First-principles data

monoclinic ordered InBr$_{0.75}$Cl$_{0.25}$ [Cm, no. 8] | PBE | calculated band gap: 1.3 eV
full-Heusler Ni$_2$MnSn | PBE | density of states within about 0.2 eV of the Fermi level: 0.613 states/eV per atom | mean Fermi velocity: 4.599 10⁵ m/s | spin polarisation near the Fermi level: -25.26 % | largest spin moment on one atom: 3.460 μB
MgCu2-type BaPd$_2$, neutral palladium-site vacancy, 24-atom cell, Pd-rich | PBE (remark: doubtful: it includes the strain energy of another functional's geometry) | formation energy: 1.5 eV
AlGaPSb [Pm] | PBE | calculated band gap: 0.0 eV
rhombohedral InGaO$_3$ (indium gallium oxide) [R$\bar{3}$, no. 148], (0001) face, 4.7 Å film | PBE | electron affinity: 3.8 eV
Na3In [I4/mmm], (100) surface, 4.8 Å film | PBEsol | surface energy: 0.3 J/m2
AlInN2 [R3m], (11-20) surface, 9.9 Å film | PBEsol | surface energy: 1.5 J/m2
CoNiGeSi [Pmn21], (010) surface, 5.3 Å film | PBE | work function: 4.7 eV
monoclinic InGa$_2$P$_3$ (indium gallium phosphide) [Cm, no. 8], neutral gallium-site vacancy, 30-atom cell, from the pure elements | PBEsol | formation energy: 4.3 eV
rhombohedral ZrVWC$_2$ (zirconium vanadium tungsten carbide) [R3m, no. 160], (11$\bar{2}$0) face, 4.6 Å film | PBEsol | mean distance to the nearest neighbour: 2.032 Å | distance between the film's outermost nuclei: 3.221 Å | shortest distance between two atoms: 1.936 Å
α-CsCl [Pm-3m], (110) surface, 8.6 Å film | WC (remark: doubtful: it includes the strain energy of another functional's geometry) | surface energy: 0.2 J/m2
orthorhombic Nb$_3$WSi$_8$ (niobium tungsten silicide) [Immm, no. 71], neutral silicon-site vacancy (site 3 of 3), 36-atom cell | LDA | density of states within about 0.4 eV of the Fermi level: 0.386 states/eV per atom
monoclinic Al2 As3 In2 P1 (010) surface [Cm, no. 8], 8.2 Å film | PBE0@PBE | calculated smallest direct gap: 2.760 eV
orthorhombic BiSc$_2$N$_3$ (bismuth scandium nitride) [Immm, no. 71], (010) face, 4.8 Å film | PBE | ionization energy: 3.6 eV
orthorhombic dirubidium manganese tetrafluoride (Rb$_2$MnF$_4$) [Fmmm, no. 69], manganese-site gold, 1 in 4 | PBEsol | lattice constant a: 6.235 Å | lattice constant b: 6.254 Å | lattice constant c: 13.23 Å | mean distance from the doped site to its 6 nearest neighbours: 2.379 Å | change in volume per atom: 5.852 %
monoclinic ScInAl$_2$O$_6$ (scandium indium aluminum oxide) [Cm, no. 8] | revPBE | calculated band gap: 3.6 eV
trigonal ordered SnS$_{1.5}$Te$_{0.5}$ [P3m1, no. 156], tellurium-site antimony, 1 in 4 | AM05 (remark: doubtful: it includes the strain energy of another functional's geometry) | substitution energy: 0.1 eV
monoclinic CdMg$_2$ZnO$_4$ (cadmium magnesium zinc oxide) [Pm, no. 6] | HSE06@PBE | calculated widest gap near the Fermi level: 2.974 eV | calculated gap between filled and empty levels: 2.974 eV
rhombohedral C1 Ge1 Pb2 [R3m, no. 160] | PBE | density of states within about 0.2 eV of the Fermi level: 0.254 states/eV per atom | mean Fermi velocity: 5.685 10⁵ m/s
Au-In compound Au$_3$In, film, in (100) orientation,, about 7 Å thick | r2SCAN | density of states within about 0.2 eV of the Fermi level: 0.412 states/eV per atom
antiperovskite Ca3AuN | PBEsol | lattice constant a: 4.765 Å; vs observed: a = 4.822 Å (diffraction)
monoclinic MnRhP$_4$ (manganese rhodium phosphide) [P2/m, no. 10] | MACE-MPA-0 (machine-learned potential) (remark: without LO-TO splitting) | highest zone-center phonon frequency: 396 cm-1
orthorhombic Mn-Cu-Al compound Mn$_2$CuAl (110) surface [Pmmm, no. 47], 6.4 Å film | PBEsol | surface energy: 1.9 J/m2
alpha-Ga$_4$GeO$_8$ [C2/m, no. 12], gallium-site zinc (6-fold site), 1 in 8 | PBE | net spin moment of the cell: 0.999 μB | largest spin moment on one atom: 0.157 μB